Calculated properties

In the lab, HfAl3 (I4/mmm) shows a melting point of 1863 K (assessed phase diagram). Calculations on D023 hafnium trialuminide [#139] with r2SCAN meta-GGA yield an electronic DOS in a window of about ±0.2 eV centered on the Fermi energy of 0.272 states/eV per atom and a melting temperature of 1811 K.
With DFT (PBE), we obtain for lanthanum titanium trioxide (LaTiO3) [#164] (pressurized to 2.5 GPa) a unit cell dimension a of 3.682 Å, a c-axis lattice parameter of 11.17 Å, a density of 5.944 g/cm3, an average nearest-neighbour interatomic distance of 2.172 Å, a smallest first-neighbour distance of titanium of 1.943 Å and a first-shell Ti bond distance (max.) of 2.157 Å.
As measured, MnTiO3 (R3c) has a density of 4.68 g/cm³ (LiNbO3 structure (MnTiO3-II)) and a = 5.205, c = 13.7 Å. Calculations on manganese(II) titanate-II with DFT (PBEsol) yield a density of 4.820 g/cm3, an average nearest-neighbour interatomic distance of 1.913 Å, a unit cell dimension a of 5.103 Å, a c-axis lattice parameter of 13.82 Å and a mean bond length between the Ti site and its 6 nearest neighbours of 1.997 Å.
In the lab, BaTiO3 (Amm2) shows a = 3.99, b = 5.669, c = 5.682 Å (diffraction, on the paper's own axes). In the lab, unstrained BaTiO3 (P4mm) shows a density of 6.02 g/cm³ (300 K). With DFT (PBE), we obtain for orthorhombic BTO (+1.5% (001) biaxial strain) a unit cell dimension a of 4.042 Å, a b of 5.895 Å, a c-axis lattice parameter of 5.820 Å, a density of 5.586 g/cm3, an average nearest-neighbour interatomic distance of 2.071 Å and a smallest first-neighbour distance of oxygen of 1.847 Å.
With DFT (PBE), we obtain for In5AlP6 [#156] an electron band mass of 0.06 m_0.
With MACE-MPA-0 (machine-learned potential), we obtain for Y2SSe2 [P-6m2] a ΔEf of -1.71 eV per atom.
With PET-MAD-S 1.6 (machine-learned potential), we obtain for ordered Cd0.8Zn0.2Te [#44] a minimum optical phonon frequency ω_min at the Γ point (imaginary modes negative) of 28.51 cm^-1.
With DFT (PBEsol), we obtain for La2TiCoS6 [Fm-3m] a ΔEf of -1.42 eV per atom.
Calculations on ordered Sn0.5Ge0.25Si0.25 [#11] with r2SCAN meta-GGA yield a unit cell dimension a of 7.430 Å, a b of 4.292 Å, a c-axis lattice parameter of 7.431 Å, a density of 5.026 g/cm3, an average nearest-neighbour interatomic distance of 2.506 Å and a cell angle beta (conventional cell) of 109.5 degrees.
Calculations on Ta4CN3 [Cmmm] with DFT (PBEsol) yield a V/N of 10.7 Å³/atom.
Calculations on ordered Mg0.5Zn0.5O [#26] with r2SCAN meta-GGA yield a V/N of 11.8 Å³/atom.
With GLLB-SC, we obtain for BiIn2GaSe6 [#146] (sheared by +5.4% between the [11-20] and [0001] axes) a calculated band-gap energy of 1.30 eV.
Calculations on wurtzite aluminum nitride (-0.75% (0001) biaxial strain) with DFT (PBE) yield a strain energy of 1.861 meV/atom and an average of the two in-plane principal stresses (tension taken as positive) of -3.482 GPa.
With DFT-LDA, we obtain for SnSiNSb [P3m1] (at 4 GPa) a calculated band-gap energy of 0.00 eV.
With PBE+D3, we obtain for KInOSe [#25] an electronic DOS in a window of about ±0.2 eV centered on the Fermi energy of 0.134 states/eV per atom.
With r2SCAN meta-GGA, we obtain for Ti2HfCN2 [#156] a V/N of 10.5 Å³/atom.
Calculations on monoclinic wolframite scandium niobate (+1% (001) biaxial strain) with DFT (PBEsol) (remark: doubtful) yield a hole effective mass (harmonic mean over directions) of 2.445 m_0.
With r2SCAN meta-GGA, we obtain for Mn3CuV4O12 [#148] a largest atomic spin magnetic moment of 4.000 μB.
With PBE+D4, we obtain for Ga2BP3 [#44] (pressurized to 10 GPa) a calculated smallest valence-to-conduction band gap at the same k-point of 1.048 eV.
Experimentally, ScAlO3 (Pnma) has a volume of 9.30 Å³/atom (293 K, diffraction). Calculations on ScAlO3 [C2/m] with rigid-ion Morse (force field) yield a V/N of 10.4 Å³/atom.
With DFT (PBEsol), we obtain for SnSiO4 [Pmn21] (Pm order with 33% unlike pairs) a V/N of 9.9 Å³/atom.
Calculations on a freestanding sheet of GeSSe with DFT (PBE) yield an ionisation energy of 5.77 eV.
Experiment gives Ge3N4 (rhombohedral, R-3) a density of 5.25 g/cm³ (pycnometry). Calculations on germanium(IV) nitride (Ge3N4) [#220] with DFT (PBEsol) yield a unit cell dimension a of 6.808 Å, a density of 5.766 g/cm3, an average nearest-neighbour interatomic distance of 1.848 Å, a smallest first-neighbour distance of germanium of 1.848 Å and a first-shell Ge bond distance (max.) of 1.848 Å.
Calculations on ordered BaSe0.75S0.25 [#221] with DFT-LDA yield a V/N of 33.7 Å³/atom.